{"formula": "CaPtBi", "sg": "P-6m2, hexagonal", "case": "P = 2 GPa", "xc": "PBEsol", "volume [Å³/atom]": 22.8}
{"formula": "trigonal Te", "sg": "P3221", "case": "+0.8% biaxial strain in the (0001) plane", "xc": "r²SCAN+D3(BJ)", "volume [Å³/atom]": 34.6, "measured": "unstrained Te (P3121): volume 33.94 Å³/atom (diffraction)"}
{"formula": "CuAu-I GaAlAs2", "xc": "PBE", "volume [Å³/atom]": 23.6}
{"formula": "BaTbMn2O5", "sg": "P4/nmm, tetragonal", "xc": "PBE+U", "volume [Å³/atom]": 13.6}
{"formula": "BaCaCd4Sb4", "sg": "P2/m, monoclinic", "case": "uniaxially strained by +3% along [010]", "xc": "PET-OMat-S (machine-learned potential)", "volume [Å³/atom]": 32.0}
{"formula": "magnesia", "case": "(001) biaxial strain, ε = -1.2%", "xc": "PET-OMAD-S+D3(BJ) (machine-learned potential)", "volume [Å³/atom]": 9.0, "measured": "unstrained MgO (Fm-3m): volume 9.34 Å³/atom (296 K, diffraction)"}
{"formula": "rhombohedral BiFeO3", "sg": "R3c", "case": "-3% biaxial strain in the (10-10) plane", "xc": "PBE", "remark": "not the ground state", "volume [Å³/atom]": 12.0, "measured": "unstrained BiFeO3 (R3c): volume 12.46 Å³/atom (298 K, diffraction)"}
{"formula": "inverse perovskite Sc3InN", "xc": "CHGNet 0.3.0 (machine-learned potential)", "volume [Å³/atom]": 17.9, "measured": "volume 17.60 Å³/atom (diffraction)"}